Calculated properties

## Se2S (C2)
r2SCAN+rVV10 results
frequency-pressure slope of the highest phonon mode: -9.9 cm-1/GPa
Grueneisen coefficient of the highest-lying vibrational mode: -0.40
minimum of −∂ln ωi/∂ln V over modes with ωi ≥ 50 cm-1: -0.4
modulus of volume elasticity: 13 GPa

## BaSrSiSe4 (#11)
r2SCAN+rVV10 results
frequency-pressure slope of the highest phonon mode: 4.0 cm-1/GPa
Grueneisen coefficient of the highest-lying vibrational mode: 0.31
minimum of −∂ln ωi/∂ln V over modes with ωi ≥ 50 cm-1: 0.2
modulus of volume elasticity: 34 GPa

## Sr4Sn3O10 (I4/mmm)
r²SCAN results
frequency-pressure slope of the highest phonon mode: 7.4 cm-1/GPa
Grueneisen coefficient of the highest-lying vibrational mode: 1.43
minimum of −∂ln ωi/∂ln V over modes with ωi ≥ 50 cm-1: 0.33
modulus of volume elasticity: 147 GPa

## TaO2 (#61)
r²SCAN results
frequency-pressure slope of the highest phonon mode: 4.6 cm-1/GPa
Grueneisen coefficient of the highest-lying vibrational mode: 1.25
minimum of −∂ln ωi/∂ln V over modes with ωi ≥ 50 cm-1: -0.19
modulus of volume elasticity: 216 GPa

## Li2O (Fm-3m)
r²SCAN results
frequency-pressure slope of the highest phonon mode: 6.9 cm-1/GPa
Grueneisen coefficient of the highest-lying vibrational mode: 1.10
minimum of −∂ln ωi/∂ln V over modes with ωi ≥ 50 cm-1: 1.1
modulus of volume elasticity: 87 GPa
experiment: bulk modulus = 82 GPa (300 K, from elastic constants by inelastic neutron scattering)

## 1T-RhTe2 (P-3m1)
r2SCAN+rVV10 results
frequency-pressure slope of the highest phonon mode: 4.6 cm-1/GPa
Grueneisen coefficient of the highest-lying vibrational mode: 1.27
minimum of −∂ln ωi/∂ln V over modes with ωi ≥ 50 cm-1: 0.7
modulus of volume elasticity: 54 GPa

## Li2MnF5 (C2/c)
r2SCAN+U results
frequency-pressure slope of the highest phonon mode: 6.6 cm-1/GPa
Grueneisen coefficient of the highest-lying vibrational mode: 0.60
minimum of −∂ln ωi/∂ln V over modes with ωi ≥ 50 cm-1: 0.08
modulus of volume elasticity: 55 GPa

## Ag2InGaS4 (#82)
r²SCAN results
frequency-pressure slope of the highest phonon mode: 6.1 cm-1/GPa
Grueneisen coefficient of the highest-lying vibrational mode: 1.12
minimum of −∂ln ωi/∂ln V over modes with ωi ≥ 50 cm-1: 0.3
modulus of volume elasticity: 63 GPa

## AlTa2O6 (#136)
r²SCAN results
frequency-pressure slope of the highest phonon mode: 4.7 cm-1/GPa
Grueneisen coefficient of the highest-lying vibrational mode: 1.44
minimum of −∂ln ωi/∂ln V over modes with ωi ≥ 50 cm-1: -5.0
modulus of volume elasticity: 258 GPa

## TiMo2AlC2 (#194)
r²SCAN results
frequency-pressure slope of the highest phonon mode: 3.9 cm-1/GPa
Grueneisen coefficient of the highest-lying vibrational mode: 1.26
minimum of −∂ln ωi/∂ln V over modes with ωi ≥ 50 cm-1: 1.1
modulus of volume elasticity: 232 GPa

## Ba3NbF10 (#63)
r²SCAN results
frequency-pressure slope of the highest phonon mode: 5.1 cm-1/GPa
Grueneisen coefficient of the highest-lying vibrational mode: 0.63
minimum of −∂ln ωi/∂ln V over modes with ωi ≥ 50 cm-1: -0.1
modulus of volume elasticity: 67 GPa

## LuBi2O4Cl (#123)
r²SCAN results
frequency-pressure slope of the highest phonon mode: 4.4 cm-1/GPa
Grueneisen coefficient of the highest-lying vibrational mode: 0.56
minimum of −∂ln ωi/∂ln V over modes with ωi ≥ 50 cm-1: 0.3
modulus of volume elasticity: 72 GPa

## Cu3InO6 (#65)
r²SCAN results
frequency-pressure slope of the highest phonon mode: 5.1 cm-1/GPa
Grueneisen coefficient of the highest-lying vibrational mode: 1.42
minimum of −∂ln ωi/∂ln V over modes with ωi ≥ 50 cm-1: 0.2
modulus of volume elasticity: 188 GPa

## Na3RuH7 (#136)
r²SCAN results
frequency-pressure slope of the highest phonon mode: 25.4 cm-1/GPa
Grueneisen coefficient of the highest-lying vibrational mode: 0.38
minimum of −∂ln ωi/∂ln V over modes with ωi ≥ 50 cm-1: 0.15
modulus of volume elasticity: 31 GPa

## GaAl3N4 (Pmn21)
r²SCAN results
frequency-pressure slope of the highest phonon mode: 4.1 cm-1/GPa
Grueneisen coefficient of the highest-lying vibrational mode: 1.12
minimum of −∂ln ωi/∂ln V over modes with ωi ≥ 50 cm-1: -0.21
modulus of volume elasticity: 207 GPa

## andalusite (Al2SiO5)
r²SCAN results
frequency-pressure slope of the highest phonon mode: 5.3 cm-1/GPa
Grueneisen coefficient of the highest-lying vibrational mode: 0.74
minimum of −∂ln ωi/∂ln V over modes with ωi ≥ 50 cm-1: -9.2
modulus of volume elasticity: 156 GPa
experiment: bulk modulus = 158 GPa (andalusite)

## BaCaAs2 (#187)
r2SCAN+rVV10 results
frequency-pressure slope of the highest phonon mode: 4.3 cm-1/GPa
Grueneisen coefficient of the highest-lying vibrational mode: 0.83
minimum of −∂ln ωi/∂ln V over modes with ωi ≥ 50 cm-1: 0.83
modulus of volume elasticity: 44 GPa

## 6R-TaS2 (R3m)
r2SCAN+rVV10 results
frequency-pressure slope of the highest phonon mode: 1.7 cm-1/GPa
Grueneisen coefficient of the highest-lying vibrational mode: 0.17
minimum of −∂ln ωi/∂ln V over modes with ωi ≥ 50 cm-1: 0.17
modulus of volume elasticity: 38 GPa

## YGe (Pnma)
r²SCAN results
frequency-pressure slope of the highest phonon mode: 4.0 cm-1/GPa
Grueneisen coefficient of the highest-lying vibrational mode: 1.64
minimum of −∂ln ωi/∂ln V over modes with ωi ≥ 50 cm-1: 0.9
modulus of volume elasticity: 85 GPa

## β-TaON (#14)
r²SCAN results
frequency-pressure slope of the highest phonon mode: 3.7 cm-1/GPa
Grueneisen coefficient of the highest-lying vibrational mode: 1.28
minimum of −∂ln ωi/∂ln V over modes with ωi ≥ 50 cm-1: -1.52
modulus of volume elasticity: 291 GPa

## gamma-TeO2 (#19)
r²SCAN results
frequency-pressure slope of the highest phonon mode: 2.1 cm-1/GPa
Grueneisen coefficient of the highest-lying vibrational mode: 0.07
minimum of −∂ln ωi/∂ln V over modes with ωi ≥ 50 cm-1: -0.03
modulus of volume elasticity: 28 GPa
experiment: TeO2 (tetragonal, P41212): bulk modulus = 46.75 GPa (298 K, isothermal, Hill average from single-crystal constants, ultrasonic pulse)

## Ba2InNbO6 (#225)
r²SCAN results
frequency-pressure slope of the highest phonon mode: 7.4 cm-1/GPa
Grueneisen coefficient of the highest-lying vibrational mode: 1.45
minimum of −∂ln ωi/∂ln V over modes with ωi ≥ 50 cm-1: -3.5
modulus of volume elasticity: 157 GPa

## Mn3Co4Ga (#139)
r²SCAN results
frequency-pressure slope of the highest phonon mode: 3.1 cm-1/GPa
Grueneisen coefficient of the highest-lying vibrational mode: 1.95
minimum of −∂ln ωi/∂ln V over modes with ωi ≥ 50 cm-1: 1.34
modulus of volume elasticity: 197 GPa

## BaNd2PtO5 (#127)
r²SCAN results
frequency-pressure slope of the highest phonon mode: 6.2 cm-1/GPa
Grueneisen coefficient of the highest-lying vibrational mode: 1.18
minimum of −∂ln ωi/∂ln V over modes with ωi ≥ 50 cm-1: 0.46
modulus of volume elasticity: 136 GPa